Calculated properties

Ti6VSiC4 (P-6m2) (+2% biaxial strain in the (10-10) plane) was studied in SCAN, where its magnetic moment equals 0.11 μB/atom. Within LDA, a 2D form of Cl3In is found to have an ionization potential of 8.36 eV. SnSiO4 (Cmmm) was studied in GW (G0W0@PBE), where its calculated band gap equals 4.19 eV. C2HfSi (P6_3mc, No. 186) was studied in r2SCAN+rVV10, where its electron effective mass equals 0.53 m_e. Within PBE, ordered Ba0.5Sr0.5TiO3 (P4/mmm, No. 123) is found to have a calculated band gap of 1.87 eV. Measurements on Ba0.5Sr0.5TiO3 (alloy, Pm-3m) find an optical gap of 3.96 eV (film). CO6Si2 (C2, No. 5) was studied in HSE03, where its calculated smallest direct gap equals 8.257 eV. TiSi3O8 (P3m1) was studied in MACE-MPA-0 (machine-learned potential), where its volume equals 19.0 Å³/atom. zincblende CdS (F-43m, No. 216) (under uniaxial strain of -2% in the [001] direction) was studied in r2SCAN, where its volume equals 25.2 Å³/atom. In the lab, unstrained CdS (F-43m) shows a volume of 24.81 Å³/atom (diffraction). PbZrO3 (P4mm) (+1.5% biaxial strain in the (001) plane) was studied in MACE-MPA-0 (machine-learned potential), where its volume equals 15.4 Å³/atom. In the lab, unstrained PbZrO3 (Pbam) shows a volume of 14.25 Å³/atom (300 K, diffraction). Within SevenNet-0 (machine-learned potential), Al4Ni3Pt (Pm, No. 6) (under uniaxial strain of +1% in the [010] direction) is found to have a volume of 12.9 Å³/atom. Al2CrMn (Fm-3m, No. 225) was studied in LDA, where its elastic Debye temperature equals 541.5 K. AlBiO3 (R32, No. 155) was studied in PBEsol, where its volume equals 12.2 Å³/atom. Within PBE, Ba2FeNbO6 (Amm2) (-0.8% biaxial strain in the (001) plane) is found to have a calculated band gap of 0.00 eV. Within HSE06@PBE, zincblende TeZn ((001) plane strained biaxially by +0.5%) is found to have a calculated smallest direct gap of 1.849 eV. Experiment gives unstrained TeZn (cubic, F-43m) a band gap of 2.26 eV (300 K). Within PBE+D3(BJ), MgO6Sn5 (Cm, No. 8) (remark: doubtful) is found to have a static dielectric constant of 17.8. Fe3O6Ti (R3, No. 146) ((0001) plane strained biaxially by +2%) was studied in r2SCAN, where its largest spin moment on one atom equals 3.961 μB. Within MACE-MPA-0 (machine-learned potential), ordered SrZr0.5Ti0.5O3 (I4/m, No. 87) ((001) plane strained biaxially by +1.5%) is found to have a volume of 13.6 Å³/atom. Within TPSS, CoRuAl2 (P4/mmm) (at 6 GPa) is found to have a density of states within about 0.2 eV of the Fermi level of 0.473 states/eV per atom and a mean Fermi velocity of 4.492 10⁵ m/s. Within PBEsol, ordered Sc0.25Ga0.25Al0.5N (Cm, No. 8) (at a pressure of 2.5 GPa) is found to have a volume of 11.6 Å³/atom. CaCuO4Sn (I4mm, No. 107) (at a pressure of 1.5 GPa) was studied in PBEsol, where its change in volume equals -1.103 %. Ge2N4Si (I-42d, No. 122) ((001) plane strained biaxially by +1%) was studied in PBEsol, where its electron effective mass equals 0.31 m_e. Within PBE, Al4BN6Sc (P3m1, No. 156) (keeping the YAl4BN6 lattice) is found to have a mean distance to the nearest neighbour of 1.863 Å and a mean distance from the Sc site to its 4 nearest neighbours of 2.067 Å. Within SevenNet-0 (machine-learned potential), SrPb3 (Pm-3m) is found to have a lowest optical phonon at the zone centre (negative if imaginary) of 17.64 cm⁻¹. Within PBE, Na2Bi2S3Se (Imm2) is found to have a calculated band gap of 0.80 eV. Al (R-3m, No. 166) was studied in PBEsol, where its volume equals 23.2 Å³/atom. Experimentally, Al (Fm-3m) has a volume of 16.41 Å³/atom (diffraction). Within PBEsol, Zr3Ti4N7 (C2/m) (+0.8% uniaxial strain along [001]) is found to have a density of states within about 0.4 eV of the Fermi level of 0.402 states/eV per atom, an energy relative to the unstrained cell of 0.929 meV/atom and a uniaxial stress, positive in tension of 3.629 GPa. Fe2MgO4 (I4_1/amd, No. 141) (+2.4% (100) biaxial strain, out-of-plane dimension fixed) was studied in PBEsol (remark: doubtful), where its energy relative to the unstrained cell equals 12.49 meV/atom. Within PBEsol, CdLi2Se4Si (I-4, No. 82) ((001) plane strained biaxially by +1.2%) is found to have a calculated smallest direct gap of 2.412 eV. CrSe2 (P-3m1, No. 164) was studied in rVV10, where its lowest optical phonon at the zone centre (negative if imaginary) equals 135.6 cm⁻¹. fluorite CdF2 (Fm-3m, No. 225) was studied in r2SCAN, where its calculated band gap equals 3.72 eV. Experiment gives CdF2 (Fm-3m) a band gap of 8.0 eV (approximate). ordered SnS0.2Se0.4Te0.4 (Imm2, No. 44) was studied in PET-MAD-S 1.6 (machine-learned potential), where its volume equals 29.5 Å³/atom. Within WC, fcc Ni ((001) plane strained biaxially by -1.5%) is found to have a density of states within about 0.2 eV of the Fermi level of 1.678 states/eV per atom, a mean Fermi velocity of 2.822 10⁵ m/s, a spin polarisation near the Fermi level of -79.29 % and a largest spin moment on one atom of 0.680 μB. Experiment gives unstrained Ni (fcc, Fm-3m) an ordered moment of 0.6 μB (for Ni, 0 K, neutron diffraction).